- tetragonal MgHf2Zr (space group P4mm): HSE06 theoretical band gap 0.00 eV
- orthorhombic LuNiAl2 (001) surface (space group Cmcm), 10.2-Å-thick slab: BLYP theoretical band gap 0.00 eV
- CaScCu2Ge2 (space group P-3m1), (11-20) surface, 4.2 Å film: HSE03 theoretical band gap 0.00 eV
- orthorhombic Mg3Au2Zn2 (100) surface (space group Cmmm), 10.1-Å-thick slab: HSE06 theoretical band gap 0.00 eV
- tetragonal ordered Mg0.8Zn0.2Ag (110) surface (space group P4/mmm), 9.2-Å-thick slab: HSE12 theoretical band gap 0.00 eV
- Ta2MnRu (space group P4/mmm), (110) surface, 6.5 Å film: LDA (VWN) theoretical band gap 0.00 eV
- monoclinic AuNbS3 (space group P2_1/m), 2D sheet, 1L nanosheet: TASK theoretical band gap 0.58 eV
- MoRu2Ni, thin (100)-oriented layer, ~8 Å slab cut parallel to {11-20} of the hexagonal parent structure, with Co occupying the outermost Ni sites: PBEsol theoretical band gap 0.00 eV
- rhombohedral Ni2AuSn4 (11-20) surface (space group R-3m), 10.5-Å-thick slab: r2SCAN+rVV10 theoretical band gap 0.00 eV
- orthorhombic YAu (100) surface (space group Cmcm), 9.2-Å-thick slab: HSE06 theoretical band gap 0.00 eV
- NbReSe4 (space group Pm): HSE06+D3(BJ) theoretical band gap 1.12 eV
- hexagonal Hf3Zr3GaBi2 (space group P-62m): r2SCAN-L theoretical band gap 0.00 eV
- orthorhombic Al2GaP2As (010) surface (space group Imm2), 7.8-Å-thick slab: HSE06@PBE theoretical band gap 1.93 eV
- monoclinic Ga2AlAsSe3 (010) surface (space group Cm), 7.7-Å-thick slab: HSE06 (remark: doubtful: the cells may differ in a second way, such as a distortion that only some of them made, so their differences needn't come from the stated change) theoretical band gap 2.60 eV
- BaMo2F8 (space group Immm), (010) surface, 4.2 Å film: HSE06 (remark: not the ground state) theoretical band gap 3.50 eV
- YZnAsO (space group R-3m): PBEsol theoretical band gap 0.68 eV; vs experiment: YZnAsO (P4/nmm): band gap = 1.9 eV (optical)
- rhombohedral La4AuAg2Ga (11-20) surface (space group R-3m), 7.9-Å-thick slab: HSE06 theoretical band gap 0.00 eV
- FeCo2Pt, thin (100)-oriented layer, ca. 7 Å thick, outermost iron exchanged for ruthenium: HISS theoretical band gap 0.00 eV
- tetragonal Rh3BSn (100) surface (space group I4/mcm), 8.6-Å-thick slab: r2SCAN+SOC theoretical band gap 0.00 eV
- monoclinic Ru2Ir3Co2 (001) surface (space group C2/m), 15.6-Å-thick slab: PBEsol theoretical band gap 0.00 eV
- trigonal In6AsP5 (space group P31m): PBEsol theoretical band gap 0.46 eV
- orthorhombic La3ScO6 (space group Amm2): LDA theoretical band gap 3.55 eV
- tetragonal NiCu8 (space group I4/mmm): HSE06 theoretical band gap 0.00 eV
- BaPdAs, thin (11-20)-oriented layer, ca. 9 Å thick, outermost palladium exchanged for platinum: HSE06 theoretical band gap 0.00 eV
- hexagonal HfAu2Al (10-10) surface (space group P6_3/mmc), 11.4-Å-thick slab: HSE06 theoretical band gap 0.00 eV
- Mg2CdZnS3Te (space group Pm): HSE06 theoretical band gap 2.50 eV
- orthorhombic WVO4 (100) surface (space group Pmn2_1), 5.6-Å-thick slab: r2SCAN theoretical band gap 0.43 eV
- trigonal GaAl3P2As2 (11-20) surface (space group P3m1), 9.8-Å-thick slab: HSE06 theoretical band gap 2.17 eV
- cubic Ta3NbCo8Al4 (space group Pm-3m): PBEsol theoretical band gap 0.00 eV
- tetragonal BaAl2Te4 (101) surface (space group P4/nbm), 13.1-Å-thick slab: r2SCAN theoretical band gap 2.08 eV
- tetragonal Sr2Ag2NiO2Se2 (100) surface (space group I4/mmm), 4.0-Å-thick slab: PBEsol theoretical band gap 0.00 eV
- tetragonal Ti5Ru4Al (110) surface (space group P4/mmm), 4.3-Å-thick slab: HSEsol theoretical band gap 0.00 eV